Simulation summary

| Compound | Symmetry | Method | Shear modulus [GPa] | Young's modulus [GPa] | Poisson ratio | Density [g/cm³] | Hydrostatic bulk modulus [GPa] | Universal anisotropy index | experiment |
|---|---|---|---|---|---|---|---|---|---|
| Fe-Pt compound FePt₈ | I4/mmm, #139 | r²SCAN | 87.0 | 235 | 0.35 | 19.9 | 261 | 0.45 | - |
| ClNRa₂ | R3̄m, #166 | r2SCAN+rVV10 | 18.4 | 48.2 | 0.31 | 6.95 | 41.8 | 1.2 | - |
| Nb-Co-Ru compound Nb₄CoRu₅ | C2/m, #12 | r²SCAN | 93.6 | 249 | 0.33 | 10.2 | 242 | 0.25 | - |
| Hf2S3 | R-3 | r²SCAN | 54.8 | 136 | 0.24 | 7.42 | 87.8 | 0.24 | - |
| LaAg4Al8 | I4/mmm | r²SCAN | 48.9 | 125 | 0.28 | 5.63 | 93.8 | 0.03 | - |
| delafossite O₂PdRh | - | r²SCAN | 59.3 | 162 | 0.36 | 8.33 | 187 | 0.87 | - |
| CrRh8 | I4/mmm | r²SCAN | 153 | 383 | 0.25 | 11.8 | 251 | 0.35 | - |
| Cu-Sn compound Cu₃Sn | R3̄m, #166 | r²SCAN | 37.4 | 101 | 0.36 | 8.86 | 117 | 1.1 | Cu3Sn (Pmmn): shear modulus = 46.7 GPa (ultrasonic pulse-echo), bulk modulus = 113.8 GPa (ultrasonic pulse-echo); Cu3Sn (phase not stated): Poisson's ratio = 0.299 (298 K), density = 8.9 g/cm³ (298 K); Cu3Sn (ε, orthorhombic, Cmcm): Young's modulus = 133.49 GPa |
| La3CoSn | Pm-3m | r²SCAN | 25.0 | 64.7 | 0.29 | 6.69 | 52.5 | 0.85 | - |
| BiSbTe₂ | P3m1, #156 | r2SCAN+rVV10 | 16.0 | 40.5 | 0.27 | 7.08 | 27.8 | 0.29 | - |
| Sr-Y-Ni compound SrY₂Ni₉ | R3̄m, #166 | r²SCAN | 52.3 | 138 | 0.32 | 7.57 | 129 | 0.37 | - |
| MnO₂S₂Sr₂Zn | P3m1, #156 | r²SCAN | 31.4 | 81.6 | 0.30 | 4.17 | 67.2 | 0.12 | - |
| Ni-Ir compound Ni₃Ir | C2/m, #12 | r²SCAN | 120 | 309 | 0.29 | 13.1 | 245 | 0.66 | - |
| MnAlSi (manganese aluminum silicide) | Pnma, #62 | r²SCAN | 155 | 365 | 0.18 | 5.14 | 191 | 0.50 | - |
| Cs₃Ba₂US₆ (cesium barium uranium sulfide) | C2/m, #12 | r2SCAN+rVV10 | 17.6 | 45.0 | 0.28 | 4.55 | 33.4 | 0.57 | - |
| Cu2AuZn | I-4m2 | r²SCAN | 38.1 | 105 | 0.38 | 11.9 | 149 | 1.7 | - |